Calculated properties

GGA-PBE run on GeSiO4 [C2, #5] finished: V/N = 16 Å3/atom
rev-vdW-DF2 run on polar orthorhombic zirconia finished: hole effective mass mh* harmonically averaged over directions = 1.922 m_0
PET-OMat-S (machine-learned potential) run on PtSn4 [Ccce, #68] finished: formation energy per atom = -0.3 eV per atom
LDA run on η2-AlCu [C2/m], started as C2/m finished: minimum Cu–neighbor distance d_min = 2.349 Å
GGA-PBEsol run on In5P3As2 [Imm2] finished: GH = 29.91 GPa, polycrystalline Young's modulus (Hill) = 77.31 GPa, ν (Hill average) = 0.292, empirical Vickers hardness estimate = 4.516 GPa, longitudinal wave speed cL in a polycrystal = 4.459 km s⁻¹, vt (polycrystal) = 2.416 km s⁻¹
rev-vdW-DF2 run on tungsten mononitride (WN) [P63mc, #186] finished: V/N = 12 Å3/atom [expt.: WN (P-6m2): volume = 10.23 Å³/atom (diffraction)]
r²SCAN run on NbZr3O8 [I4/mmm, #139], at p = 3 GPa finished: lattice parameter along the a axis = 5.044 Å, cell length c = 10.08 Å, ρ = 6.402 g/cm3, average nearest-neighbor distance = 2.171 Å, shortest O–neighbor distance in the first coordination shell = 2.165 Å, d_max from O to its first coordination shell = 2.191 Å
vdW-DF run on InGa3Te2Se2 [P3m1, #156] (remark: doubtful: it includes the strain energy of another functional's geometry) finished: formation energy per atom = -0.4 eV per atom
r²SCAN run on tetragonal sodium alanate finished: V/N = 11 Å3/atom [expt.: volume = 11.92 Å³/atom (diffraction)]
LDA run on iron phosphate (FePO4) [P6422, #181] (remark: not the ground state; doubtful: it includes the strain energy of another functional's geometry) finished: ΔE relative to P3121 = 66.73 meV/atom
GGA-PBEsol run on WMoP2As2 [Cm, #8], +1% strain applied along the [001] axis finished: lattice parameter along the a axis = 11.41 Å, cell length b = 3.183 Å, cell length c = 5.180 Å, ρ = 8.680 g/cm3, average nearest-neighbor distance = 2.359 Å, shortest W–neighbor distance in the first coordination shell = 2.465 Å
GGA-PBE run on HfTiN2 [C2/m, #12] finished: electronic DOS in a window of about ±0.4 eV centered on the Fermi energy = 0.405 states/eV per atom
PET-OMAD-S (machine-learned potential) run on ScNi6AsP3 [P-6m2, #187], -2.4% strain applied along the [0001] axis finished: V/N = 12 Å3/atom
TPSS run on Ti4Al2CP [P-3m1, #164] finished: calculated band gap Eg = 0.0 eV
PW91 run on CoNi2Cu3Sn2 [Pm], -3% uniaxial strain along [100] finished: electronic DOS in a window of about ±0.2 eV centered on the Fermi energy = 0.605 states/eV per atom
GGA-PBE run on Ca2ZrSnO6 [Amm2, #38] finished: ρ = 4.298 g/cm3, average nearest-neighbor distance = 2.072 Å, lattice parameter along the a axis = 3.898 Å, cell length b = 7.809 Å, mean distance d_avg of the 5 nearest atoms from the Zr site = 2.037 Å
LDA run on orthorhombic thallium iodide finished: V/N = 35 Å3/atom [expt.: volume = 38.86 Å³/atom (diffraction)]
LDA run on CsLaAl2Ge2 [Pmm2, #25] (remark: doubtful: it includes the strain energy of another functional's geometry) finished: formation energy per atom = -0.2 eV per atom
LDA run on cubic double perovskite ScPb2SbO6 (remark: doubtful: it includes the strain energy of another functional's geometry) finished: formation energy per atom = -2.2 eV per atom
AM05 run on Co2CrGa [Fm-3m] finished: electronic DOS in a window of about ±0.2 eV centered on the Fermi energy = 1.091 states/eV per atom, Fermi-surface average of vF = 1.225 10⁵ m/s, spin polarization near the Fermi level = 94.07 %, largest atomic spin magnetic moment = 1.401 Bohr magnetons
HSE06@PBE run on MgZnSSe [P3m1, #156], biaxial ε∥ = +2%, (0001) plane finished: calculated band gap Eg = 2.5 eV
rev-vdW-DF2 run on 2H-WSSe [P63mc], +2% biaxial strain in the (0001) plane, other dimensions held finished: lowest zone-center optical phonon frequency (negative if imaginary) = 21.54 cm⁻¹
GGA-PBE run on Y2LuScO6 [R3, #146], R3 configuration, 23% heteroatomic pairs finished: ΔE relative to the R3 ordered structure (100% unlike pairs) = 13.46 meV/atom
LDA run on CaF2 [P42/mnm], +3.6% biaxial strain in the (001) plane finished: V/N = 16 Å3/atom [expt.: unstrained CaF2 (Fm-3m): volume = 13.59 Å³/atom (298 K, diffraction)]
MS2 run on HZO (HfZrO4) [P-4m2, #115] (remark: without LO-TO splitting) finished: highest Γ-point phonon frequency = 660 cm⁻¹
GGA-PBE run on Hf3Fe5B2 [P4/mbm, #127] finished: formation energy per atom = -0.5 eV per atom
MACE-MPA-0 (machine-learned potential) run on Y2HfNbO7 [Cm, #8] (remark: without LO-TO splitting) finished: highest Γ-point phonon frequency = 767 cm⁻¹
MACE-MPA-0+D3(BJ) (machine-learned potential) run on Mo2Se3Te [Imm2, #44], biaxial ε∥ = +1.5%, (010) plane finished: V/N = 22 Å3/atom
rev-vdW-DF2 run on ZnSnO2 [Imma] finished: lattice parameter along the a axis = 5.488 Å, cell length b = 5.571 Å, cell length c = 9.032 Å, ρ = 5.198 g/cm3, average nearest-neighbor distance = 2.073 Å
GGA-PBEsol run on Rb6AuCuO2 [P-6m2, #187], keeping the Cs6AuCuO2 lattice finished: average nearest-neighbor distance = 2.919 Å, mean distance d_avg of the 2 nearest atoms from the Rb site = 2.677 Å
GGA-PBEsol run on Al6P5As [P-4m2, #115] finished: ρ = 2.603 g/cm3, average nearest-neighbor distance = 2.378 Å, lattice parameter along the a axis = 3.892 Å, cell length c = 16.50 Å, mean distance d_avg of the 4 nearest atoms from the Al site = 2.383 Å
BLYP run on FeCo3 [Cmmm, #65], ε = +2.25% along [001], all other strain components zero finished: magnetic moment per atom = 1.9 μ_B/atom